Simulation summary

| compound | space group | experiment | functional | result |
|---|---|---|---|---|
| ZnZr6N3 | P21/m | - | r²SCAN | bulk modulus 149 GPa |
| trigonal TeO<sub>2</sub> | P3<sub>2</sub>21 | TeO2 (P41212): volume 14.70 Å³/atom (diffraction) | r2SCAN+rVV10 | volume 15.0 Å³ per atom |
| cubic SnV<sub>2</sub>O<sub>7</sub> | Pa-3 | - | HSE | theoretical least direct gap 4.28 eV |
| Bi2Zr6O15 | P21 | - | r²SCAN | density 6.73 g/cm³; energy above competing phases 37 meV/atom; cohesive energy 6.71 eV/atom |